Q: What does PBEsol give for ordered Ta0.5Nb0.5WTe4 (Pm)?
A: The mean distance from Nb to its 8 nearest neighbours is 2.821 Å and the mean distance from Ta to its 8 nearest neighbours is 2.823 Å.

Task: estimate the PBE result for a (11-20)-oriented surface of In3PAsSb (P3m1) (4.3 Å thin film).
Answer: ionization energy 5.0 eV

Q: What does PET-OMat-S (machine-learned potential) give for a (101)-oriented surface of Co2B (I4/mcm) (7.9 Å thin film)?
A: The surface energy is 2.7 J/m2.

Task: estimate the r2SCAN result for As substituting for Si (site 5 of 9) in GeSi3 (P3m1) (1 in 27) (remark: doubtful).
Answer: net spin moment of the cell 0.250 μB and largest spin moment on one atom 0.016 μB

Task: estimate the PET-OMAD-S (machine-learned potential) result for ordered Si0.5Sn0.5 (Pm).
Answer: energy of formation 0.1 eV/atom

Q: What does PBEsol give for a neutral Nb vacancy (next to 2 C and 4 N) in Ti3Nb2CN4 (Cm) (30-atom cell, from the pure elements)?
A: The defect formation energy is 2.8 eV.

Q: What does rev-vdW-DF2 give for a two-dimensional crystal of alpha-GeSe (thickness of 4 layers)?
A: The ionization energy is 4.7 eV.
Experiment gives GeSe (orthorhombic layered, Pnma) an ionisation energy of 5.48 eV (XPS).

Task: estimate the PET-OMat-S (machine-learned potential) result for a (110)-oriented surface of TiRuTe (F-43m) (10.7 Å thin film).
Answer: surface energy 1.2 J/m2

Task: estimate the PBEsol result for a (110) surface slab of InAs (approx. thickness 9 Å, N instead of the outermost As).
Answer: mean distance to the nearest neighbour 2.291 Å, height between the outermost atoms 5.293 Å and distance from a replaced site to the nearest atom of the rest of the film 2.122 Å

Task: estimate the HSE06@PBE result for a (100)-oriented surface of Ag3PS4 (Pmn21) (7.5 Å thin film).
Answer: theoretical band gap 3.3 eV
Experiment gives bulk Ag3PS4 (Pmn21) a band gap of 2.43 eV (powder, diffuse reflectance).

Q: What does r2SCAN give for the neutral nickel vacancy (next to 8 Co, 2 Mn and 2 Ni) in MnCo4Ni3 (P-4m2) (32-atom cell, chemical potentials of the pure elements) (remark: doubtful: it includes the strain energy of another functional's geometry)?
A: The defect formation energy is 1.6 eV.

Task: estimate the mBJ result for a neutral Ta vacancy in ferroelectric LiTaO3 (R3c) (40-atom cell).
Answer: net spin moment of the cell 5 μB and largest spin moment on one atom 0.983 μB

Q: What does HSE06 give for the (11-20) surface of Mg2CdZnO4 (R3m) (6.2 Å film)?
A: The theoretical smallest direct gap is 2.500 eV.

Q: What does LDA give for Sb substituting for Sn in 2H-SnS2 (P-3m1) (1 in 9) (remark: doubtful)?
A: The net spin moment of the cell is 0.151 μB and the largest spin moment on one atom is 0.018 μB.

Task: estimate the LDA result for HgBrI (P-4m2).
Answer: theoretical widest gap near the Fermi level 0.727 eV and theoretical gap between filled and empty levels 0.727 eV
Experimentally, HgBrI (alloy, Cmc21) has a band gap of 2.7 eV (approximate absorption edge from UV-vis diffuse reflectance).

Task: estimate the LDA result for cubic NbC.
Answer: volume 11 Å³/atom
As measured, it has a volume of 11.16 Å³/atom (diffraction).

Task: estimate the PBEsol result for a (010)-oriented surface of ordered GaAs0.8Sb0.2 (Cm) (4.1 Å thin film).
Answer: electron affinity 3.8 eV

Q: What does PBEsol give for Ca2Ni5Zn5 (P-3m1)?
A: The volume is 15 Å³/atom.

Q: What does PBEsol+D3 give for InAl2BP4 (P3m1) (remark: doubtful: the gap is so narrow that the bands may be crossed or inverted)?
A: The theoretical smallest direct gap is 0.122 eV.

Q: What does PET-MAD-S 1.6 (machine-learned potential) give for ordered In0.75Ga0.25Sb0.25P0.75 (R3m)?
A: The shear modulus (Hill average) is 30.50 GPa, the Young's modulus (Hill average) is 78.37 GPa, the highest zone-centre vibration of the computed cell is 308.6 cm⁻¹, the energy of mixing from In3GaP4 and In3GaSb4 in the P-43m structure is 50.23 meV/atom, the Poisson's ratio (Hill average) is 0.285 and the Vickers hardness (empirical estimate) is 4.606 GPa.

Task: estimate the PET-OMat-S (machine-learned potential) result for the (100) surface of AgNiIn (I4mm) (7.9 Å film).
Answer: surface energy 1.0 J/m2

Task: estimate the revTPSS result for a neutral hydrogen interstitial defect in hexagonal close-packed Li (48-atom cell, chemical potentials of the pure elements) (remark: doubtful: it includes the strain energy of another functional's geometry).
Answer: defect formation energy -0.7 eV

Task: estimate the r2SCAN result for SnPtTe4 (P2/m).
Answer: density of states within about 0.4 eV of the Fermi level 0.361 states/eV per atom

Task: estimate the PBEsol result for a (100) film of Fe2Ni3 (about 7 Å thick ({211} on the underlying cubic axes), with Mn for the outermost Fe).
Answer: density of states within about 0.2 eV of the Fermi level 0.930 states/eV per atom, spin polarisation near the Fermi level -53.53 % and largest spin moment on one atom 3.574 μB

Q: What does PBE+D3(BJ) give for the neutral aluminum vacancy (site 2 of 2) in Al3Sn (I4/mmm) (in the aluminum-rich limit, using a cell of 32 atoms) (remark: doubtful: it includes the strain energy of another functional's geometry)?
A: The defect formation energy is 0.2 eV.

Q: What does LDA give for a (100)-oriented surface of Hf2Al3 (Fdd2) (4.7 Å thin film) (remark: doubtful: it includes the strain energy of another functional's geometry)?
A: The surface energy is 2.0 J/m2.

Q: What does PET-OMAD-S+D3(BJ) (machine-learned potential) give for YSc2N3 (I4/mmm)?
A: The volume is 12 Å³/atom.

Task: estimate the PBEsol result for a (11-20)-oriented surface of PtTe2 (P-3m1) (8.1 Å thin film).
Answer: work function 4.9 eV
Measurements on PtTe2 (1T, P-3m1) find a work function of 4.65 eV (single crystal, (001) face, ultraviolet photoelectron spectroscopy).

Task: estimate the MACE-MPA-0 (machine-learned potential) result for a neutral Ge interstitial in diamond-cubic Ge (Fd-3m) (32-atom cell, from the pure elements).
Answer: defect formation energy 2.7 eV

Q: What does WC give for HfScB4 (Immm) (remark: doubtful: it includes the strain energy of another functional's geometry)?
A: The energy of formation is -1.0 eV/atom.

Task: estimate the PBE result for PtPdSi (I-4m2).
Answer: volume 16 Å³/atom

Q: What does HSE03 give for a two-dimensional crystal of 1T-SnSe2 (1L)?
A: The ionization energy is 6.4 eV.